Pb2K2PSb (P3m1)
functional: PW91
theoretical band gap: 0.29 eV

HfSSe, sheet, two layers, parallel, S over Hf
functional: rSCAN
remark: doubtful
electron affinity χ: 5.26 eV

TiHfC2 (P4/mmm)
functional: PBEsol
heat of formation: -0.91 eV atom⁻¹

YInCl2, sheet, two layers, turned 180°, Cl over Cl
functional: PBE+D3(BJ)
theoretical band gap: 0.00 eV

perovskite cesium cadmium fluoride
functional: PW91
remark: doubtful: it includes the strain energy of another functional's geometry
heat of formation: -2.46 eV atom⁻¹

SnIn (P4/mmm), m/n superlattice, m = 1, n = 1
functional: PBE
ρλ along the c-axis: 7.478 10⁻¹⁶ Ω m²

Ga2SbAs (P-4m2), m/n superlattice, m = 2, n = 2
functional: PBEsol
compression modulus: 54 GPa

Lu2PBi (R-3m)
functional: rSCAN
theoretical band gap: 0.00 eV

AlCuNiMo (Pmmm)
functional: PBEsol
cell volume per atom: 12.8 Å^3/atom

Pt2NiPdGe4 (P21), 2 + 2 superlattice
functional: SevenNet-l3i5 (machine-learned potential)
heat of formation: -0.44 eV atom⁻¹

Sn2Pb2SeSTe2 (Pm), m/n superlattice, m = 1, n = 1
functional: GLLB-SC
remark: doubtful
electron effective mass: 0.17 m_0

ZrSeTe, 2D slab, bilayer, parallel stacking, Se over Zr
functional: LDA+SOC
remark: doubtful
work function: 5.16 eV

MoTe2, sheet
functional: LDA
electron affinity χ: 3.90 eV

LuAuGe (P63mc)
functional: r2SCAN
heat of formation: -0.84 eV atom⁻¹

InBN2 (P3m1)
functional: PET-OMAD-S (machine-learned potential)
remark: doubtful: the cell is unstable against strain in DFT
elastic stiffness coefficient c11: 104.5 GPa
elastic stiffness coefficient c12: 244.0 GPa
elastic stiffness coefficient c13: 110.1 GPa
elastic stiffness coefficient c33: 546.0 GPa
elastic stiffness coefficient c44: 62.23 GPa

Hf2TiCrN4 (P-3m1), 2 + 2 superlattice
functional: PBE
heat of formation: -1.15 eV atom⁻¹

BiSnSbTe4, 2D slab
functional: PW91
theoretical band gap: 0.72 eV

body-centered cubic vanadium
functional: LDA
DOS near EF (about ±0.4 eV): 1.531 states/eV per atom
direction-averaged ωp: 8.775 eV
directionally averaged resistivity–mean free path product: 3.233 10⁻¹⁶ Ω m²
measured: plasma energy = 5.29 eV (from infrared Drude fit, optical)

greenockite (cadmium sulfide)
functional: PBE
theoretical band gap: 1.11 eV
measured: band gap = 2.5 eV

CuLiClBr (Pm), m/n superlattice, m = 1, n = 1
functional: PBEsol
compression modulus: 36 GPa

LiNbNCl (P-6m2)
functional: r2SCAN+rVV10
remark: doubtful
DOS near EF (about ±0.4 eV): 0.391 states/eV per atom

hexagonal nickel selenide
functional: PBE
DOS near EF (about ±0.4 eV): 0.735 states/eV per atom

Li2NaRbSe4 (P-6m2), m/n superlattice, m = 1, n = 1
functional: PBEsol
heat of formation: -0.72 eV atom⁻¹

Be4IBr6Cl (Pm), m/n superlattice, m = 2, n = 2
functional: r2SCAN+D3(BJ)
heat of formation: -1.30 eV atom⁻¹

cobalt monoboride (CoB) (Cmcm)
functional: PET-OMat-S (machine-learned potential)
heat of formation: -0.37 eV atom⁻¹

Al2NP (R3m)
functional: MACE-MPA-0 (machine-learned potential)
elastic stiffness coefficient c44: 54.94 GPa

Au2AgNaO2 (Cmme), m/n superlattice, m = 2, n = 2
functional: AM05
hole effective mass (harmonic mean over directions): 0.444 m_0

TaHfN2 (P-6m2)
functional: PBE
DOS near EF (about ±0.4 eV): 0.339 states/eV per atom

InCu2Sb (Pmn2_1)
functional: r2SCAN
theoretical band gap: 0.00 eV

SrH2 (Fm-3m)
functional: PBEsol
isotropic aggregate VP: 4.855 km s⁻¹
polycrystalline transverse sound velocity: 2.893 km s⁻¹
elastic Debye temperature θD: 376.9 K

W2NbTaC2N2 (Pmm2), m/n superlattice, m = 1, n = 1
functional: SCAN
theoretical band gap: 0.00 eV

Ti2TaAlC2 (P63/mmc)
functional: PBE
remark: doubtful: it includes the strain energy of another functional's geometry
heat of formation: -0.79 eV atom⁻¹